Computed values

* Cs3Au2I in P4/mmm: vdW-DF3-opt1 cell volume per atom 39.2 Å³ per atom
* cubic Li3Bi in No. 225: DFT-LDA cell volume per atom 17.6 Å³ per atom
* wurtzite CdO in P63mc: DFT (PBEsol) cell volume per atom 16.1 Å³ per atom [experimental value: CdO (Fm-3m): volume = 12.94 Å³/atom (diffraction)]
* tetragonal RbCsMgBrCl3 in No. 107: DFT (PBEsol) cell volume per atom 30.6 Å³ per atom